BiNbO6Sr2 in Pmm2 / GGA-PBE / mean atomic volume 17 Å3/atom
MgZn2O3 in P-3m1, +1.5% biaxial strain in the (0001) plane / GGA-PBE / mean atomic volume 10 Å3/atom
MoFe2Al in Fm-3m / GGA-PBE (remark: not the ground state) / mean atomic volume 12 Å3/atom
Fe2Mn in Fmmm, (001) biaxial strain, ε = -4.5% / GGA-PBE / mean atomic volume 11 Å3/atom
AuIn2Sn2 in Aea2, (001) biaxial strain, ε = +3% / GGA-PBEsol / mean atomic volume 24 Å3/atom
FeCoSn2 in P21 / GGA-PBEsol / mean atomic volume 15 Å3/atom
CdO3PbZn in P4mm, at a pressure of 6 GPa / r2SCAN+rVV10 / mean atomic volume 14 Å3/atom
ZrNb4VN6 in P3m1 / PET-OMat-S (machine-learned potential) / mean atomic volume 11 Å3/atom
A15 vanadium-gallium, at a pressure of 4 GPa / GGA-PBEsol / mean atomic volume 13 Å3/atom
LiFe6Ge4 in R-3m / PET-OMat-S (machine-learned potential) / mean atomic volume 13 Å3/atom; vs measured: volume 13.13 Å³/atom (diffraction)
alumina in P-3m1 / MACE-MPA-0 (machine-learned potential) / mean atomic volume 10 Å3/atom; vs measured: Al2O3 (R-3c): volume 8.53 Å³/atom (diffraction)
AlDy3N in Pm-3m / MACE-MPA-0 (machine-learned potential) / mean atomic volume 22 Å3/atom
tetragonal yttrium oxyfluoride / SevenNet-l3i5 (machine-learned potential) / mean atomic volume 14 Å3/atom; vs measured: YOF (R-3m): volume 13.10 Å³/atom (diffraction)
GaTlY in P-62m / LDA / mean atomic volume 22 Å3/atom
GeO6Si2 in C222, uniaxially strained by -1% along [001] / rigid-ion Morse (force field) / mean atomic volume 15 Å3/atom
hexagonal-diamond germanium / GFN1-xTB (tight binding) / mean atomic volume 24 Å3/atom; vs measured: Ge (Fd-3m): volume 22.64 Å³/atom (298 K, diffraction)
ordered NiP0.5As0.5 in Amm2, (001) biaxial strain, ε = -1% / PET-MAD-S 1.6 (machine-learned potential) / mean atomic volume 13 Å3/atom
C2CdMgS6 in R-3 / PET-OMat-S (machine-learned potential) / mean atomic volume 20 Å3/atom
bcc tantalum, (110) biaxial strain, ε = +4.5% / PET-OMat-S (machine-learned potential) / mean atomic volume 19 Å3/atom; vs measured: unstrained Ta (Im-3m): volume 18.01 Å³/atom (diffraction)
AlAs3Ga2 in P3m1, (0001) biaxial strain, ε = +0.8% / GFN1-xTB (tight binding) / mean atomic volume 23 Å3/atom
AgAu2Sn in F-43m / RPBE / mean atomic volume 20 Å3/atom
HfN3NbTa in Imm2, at a pressure of 8 GPa / GGA-PBEsol / mean atomic volume 11 Å3/atom
TiV2W3N6 in Imm2, +3% uniaxial strain along [001] / r²SCAN / mean atomic volume 10 Å3/atom
geikielite (MgTiO3) in R-3, +2% biaxial strain in the (0001) plane / PET-OMAD-S (machine-learned potential) / mean atomic volume 10 Å3/atom; vs measured: unstrained MgTiO3 (R-3): volume 10.26 Å³/atom (diffraction)
MgO6Sn5 in Cm, uniaxially strained by +1.6% along [010] / GGA-PBE / mean atomic volume 19 Å3/atom
AsGePPb in R3m, at a pressure of 2 GPa / LDA / mean atomic volume 27 Å3/atom
RbSnI3 in Pm-3m / GGA-PBEsol / mean atomic volume 46 Å3/atom; vs measured: RbSnI3 (Pnma): volume 41.84 Å³/atom (diffraction)
β-indium monoselenide / PBEsol+D3(BJ) / mean atomic volume 28 Å3/atom
NbAs in I41md / PET-OMAD-S (machine-learned potential) / mean atomic volume 17 Å3/atom; vs measured: volume 17.39 Å³/atom (diffraction)
CMg3Te in Pm-3m, (001) biaxial strain, ε = +1.2% / SevenNet-l3i5 (machine-learned potential) / mean atomic volume 19 Å3/atom
ordered W0.5Mo0.5S2 in P-6m2 / SevenNet-0+D3(BJ) (machine-learned potential) / mean atomic volume 17 Å3/atom
hexagonal iron telluride / GGA-PBE / mean atomic volume 19 Å3/atom; vs measured: volume 17.67 Å³/atom (diffraction)